First-principles data

According to PET-OMAD-S (machine-learned potential), sphalerite-type CdTe has a modulus of rigidity (Hill average) of 13.58 GPa, a Hill-averaged Young's modulus of 36.66 GPa, an elastic stiffness coefficient c$_{11}$ of 51.54 GPa, an elastic stiffness coefficient c$_{12}$ of 35.43 GPa, an elastic stiffness coefficient c$_{44}$ of 19.25 GPa and a Hill-averaged Poisson ratio of 0.350. As measured, CdTe (F-43m) has a shear modulus of 14.2 GPa, a Young's modulus of 38.4 GPa, a C11 of 53.3 GPa (zinc blende), a C12 of 36.5 GPa (cubic, single crystal, 300 K, ultrasonic or resonance frequency), a C44 of 19.9 GPa (cubic, single crystal) and a Poisson's ratio of 0.41 (zincblende).
At the PET-OMat-S (machine-learned potential) level, SnCu2Sb (P-6m2) shows a lowest ω$_{opt}$(Γ) (< 0 if imaginary) of 88.78 cm-1.
At the MS2 level, zincblende GaP (under 2 GPa) shows a direction-averaged hole mass m$_h$ (harmonic mean) of 0.239 m₀. Measurements on GaP (zincblende, F-43m) at ambient pressure find a hole mass of 0.5 m_e (300 K).
At the HSE06@PBE level, wurtzite ZnS (No. 186) (uniaxial ε_[0001] = +1%, ε$_⊥$ = 0) shows a calculated E$_g$ of 3.4 eV. In experiments on unstrained ZnS (P63mc), the band gap is 3.87 eV.
At the PBEsol0 level, ScInGaN3 (P3m1) shows a calculated lowest direct bandgap of 3.685 eV.
According to LDA, PtCu3 (Pm-3m) (+2.4% uniaxial strain along [001]) (remark: doubtful) has a longitudinal stress in uniaxial tension (+) or compression (−) of 2.606 GPa.
At the PBE+D3(BJ)+SOC level, cubic BaSnO3 (Pm-3m) shows a V/N of 15 A^3/atom. Measurements on it find a volume of 13.87 Å³/atom (diffraction).
At the PBEsol level, Cs$_2$AgSbCl$_6$ double perovskite (No. 225) ((111) biaxial strain, ε = +1.2%) shows an average electron effective mass of 0.35 m₀.
According to r²SCAN, BaSi (Cmcm) has a mean density of states in a window of roughly ±0.2 eV centred on E$_F$ of 0.244 states/eV per atom.
At the r²SCAN level, gamma-VH2 (Fm-3m) shows a resistivity ρ at 300 K of 14 μΩ-cm.
At the PET-MAD-S 1.6 (machine-learned potential) level, hcp Re ((10$\bar{1}$0) biaxial strain, ε = -1.5%) shows an elastic strain energy of 10.27 meV/atom and an average in-plane stress (σ$_{xx}$ + σ$_{yy}$)/2 (tensile > 0) of -7.463 GPa.
According to WC, TaAl (No. 221) (remark: doubtful) has an average v$_F$ of 4.632 10⁵ m/s.
According to PBEsol, hexagonal close-packed Lu has a resistivity ρ at 300 K of 38 μΩ-cm. In experiments on it, the resistivity is 58.1 μΩ cm (300 K, electrical conductivity).
At the MACE-MPA-0 (machine-learned potential) level, AlNbCN (No. 156) shows a V/N of 13 A^3/atom.
According to PET-OMAD-S (machine-learned potential), B2 HfOs has a polycrystalline longitudinal sound velocity of 4.448 km s⁻¹, an isotropic aggregate V$_S$ of 2.433 km s⁻¹ and an elastic-constant Debye temperature T$_D$ of 315.6 K.
At the LDA level, rocksalt CaS (No. 225) ((001) biaxial strain, ε = +0.75%) shows a V/N of 22 A^3/atom. In the lab, unstrained CaS (Fm-3m) shows a volume of 23.03 Å³/atom (diffraction).
According to PET-OMat-S (machine-learned potential), Ti (P6/mmm) (at 8 GPa) has a V/N of 16 A^3/atom. Measurements on Ti (P63/mmc) at ambient pressure find a volume of 17.66 Å³/atom (diffraction).
At the PBE0@PBE level, cubic KTaO$_3$ ((001) biaxial strain, ε = +1.2%) shows a calculated E$_g$ of 4.5 eV. Measurements on unstrained KTaO3 (cubic perovskite, Pm-3m) find a band gap of 3.57 eV (electroreflectance).
According to PBEsol, La$_3$ScP$_4$ (No. 221) has a modulus of rigidity (Hill average) of 47.03 GPa, a Hill-averaged Young's modulus of 117.8 GPa, a highest phonon frequency at q = 0 for the cell used in the calculation of 259.0 cm-1, a Hill-averaged Poisson ratio of 0.253, a polycrystalline longitudinal sound velocity of 5.391 km s⁻¹ and an isotropic aggregate V$_S$ of 3.099 km s⁻¹.
According to PET-OMat-S (machine-learned potential), LaRh$_2$B$_2$C (No. 139) has a ΔH$_f$ of -0.6 eV per atom.
At the PBEsol level, body-centered cubic Na (under 8 GPa) shows a bulk modulus K of 33 GPa. Experimentally, Na (Im-3m) at ambient pressure has a bulk modulus of 6.8 GPa (isothermal).
According to LDA, ZrSiC$_2$ (No. 160) has a ΔH$_f$ of 0.0 eV per atom.
According to PET-OMAD-S (machine-learned potential), BeCdZnTe$_3$ (No. 156) (remark: without LO-TO splitting) has an ω$_{max}$(Γ) of 467 cm-1.
According to vdW-DF-cx, delafossite CuLaO$_2$ has an average electron effective mass of 0.74 m₀.